compound, symmetry, case, method, remark, result, experiment
InGa₃Te₂Se₂, #156, "neutral In-on-Te antisite (next to 3 Ga), 32-atom cell", RPBE+D3, doubtful, net spin magnetic moment per cell 0.356 Bohr magnetons; highest spin moment of any atom 0.025 Bohr magnetons, -
cubic Hf3N4, I-43d, -, PBE, -, computed largest E_g near the Fermi energy 1.032 eV; computed E_gap (HOMO-LUMO) 1.032 eV, "band gap 1.8 eV (cubic Th3P4 type, nearly direct; spectroscopy combined with theory, soft X-ray spectroscopy)"
Ta₂Si, #140, "As atom occupying a Si lattice site, 1 in 8", LDA, -, substitutional energy 0.82 eV, -
BeZn3S3Se, P3m1, "(11-20) surface, 7.5 Å film", PBEsol, -, computed smallest valence-to-conduction band gap at the same k-point 2.700 eV, -
Ge₂Sb₄Se₃Te₅, #8, "freestanding sheet, 1 layer", rev-vdW-DF2, -, mean distance to the closest neighbouring atom 2.867 Å; thickness excluding van der Waals radii 11.11 Å; a 4.151 Å; lattice parameter b 7.155 Å, -
half-Heusler ScNiSb, #216, -, HSE06, -, computed largest E_g near the Fermi energy 0.465 eV; computed E_gap (HOMO-LUMO) 0.465 eV, band gap 0.38 eV (Arrhenius fit of resistivity)
Ge2STe, Cm, under -2% of biaxial strain in the (100) plane ({0001} on the underlying hexagonal axes), PBEsol, -, a 7.262 Å; lattice parameter b 3.902 Å; lattice constant c 6.664 Å, -
ZnCdO₂(110) surface, #123, 4.6 Å film, PBE, -, specific surface energy 0.43 J m⁻², -
Mn₂IrAu(110) surface, #123, 5.9 Å film, PBE, not the ground state, density of states within about 0.2 eV of the Fermi energy 0.938 states/eV per atom; spin polarisation near the Fermi level 12.90 %; highest spin moment of any atom 4.216 Bohr magnetons, -
Na₈TiSn₃O₁₂, #5, -, WC, -, CBM effective mass 0.46 m₀, -
α-SnS, -, -, PBEsol, -, computed VBM–CBM gap 0.85 eV, "band gap 1.05 eV (alpha-SnS, orthorhombic Pnma)"
Zr₂CoFeIn, #65, -, PBE, -, density of states within about 0.4 eV of the Fermi energy 0.945 states/eV per atom; spin polarisation near the Fermi level -12.94 %; highest spin moment of any atom 1.984 Bohr magnetons, -
SnGeO₂, #129, "neutral Ge monovacancy, 32-atom cell", r2SCAN+rVV10, -, average displacement of first-nearest-neighbor atoms away from the defect site 0.229 Å; max. displacement of host atoms 0.232 Å, -
face-centered cubic Au, -, -, PET-OMat-S (machine-learned potential), -, v_L (polycrystal) 2.722 km/s; shear sound speed (polycrystalline) 0.389 km/s; elastic-constant Debye temperature T_D 50.63 K, "longitudinal speed of sound 3.24 km/s (approximate), transverse speed of sound 1.2 km/s (approximate), Debye temperature 164 K (calorimetric, from T-cubed law below 20 K)"
W₂S₃Se, #6, "freestanding sheet, 2 layers", HSE06@PBE, doubtful, ionization potential (IP) 5.41 eV, -
Cu3Sn, P63/mmc, "(0001) surface, 8.5 Å film", r2SCAN, -, specific surface energy 1.02 J m⁻², -
VSiC₂, #156, "Bi atom occupying a vanadium lattice site (site 2 of 2), 12.5% Bi", r2SCAN+SOC, -, density of states within about 0.4 eV of the Fermi energy 0.366 states/eV per atom, -
Cd₃HgS₃Se, #156, -, PET-OMat-S+D3(BJ) (machine-learned potential), -, shear modulus (VRH average) 14.77 GPa; modulus of elasticity (Hill average) 40.67 GPa; c11 75.26 GPa; c12 47.53 GPa; c13 40.64 GPa; c33 86.95 GPa, -
InBr, -, freestanding sheet, PBEsol, -, electron affinity (EA) 2.72 eV, -
TiWGe(101̄0) surface, #189, 18.2 Å film, r2SCAN, -, vacuum work function 4.31 eV, -
Ag₂PdSn(010) surface, #11, 9.4 Å film, PBEsol, -, mean distance to the closest neighbouring atom 2.759 Å; height difference between the highest and lowest nuclei in the film 7.332 Å; smallest interatomic separation 2.652 Å, -
chalcopyrite-type ZnGeP₂, -, "neutral P monovacancy, 32-atom cell, from the pure elements", PBE, -, formation energy E_f 1.94 eV, -
CoSi₂, #139, "Zn atom occupying a Si lattice site, under +1% of biaxial strain in the (001) plane, 1 in 16", PBEsol, -, substitutional energy 1.37 eV, -
Cs2AgGaF6, Fm-3m, "(110) surface, 12.7 Å film", PBE+D3, doubtful: it includes the strain energy of another functional's geometry, specific surface energy 0.45 J m⁻², -